Simulation summary

* beta-magnesium molybdate: HSEsol computed energy band gap 5.4 eV [measured: band gap = 4.97 eV (single crystal, optical absorption edge)]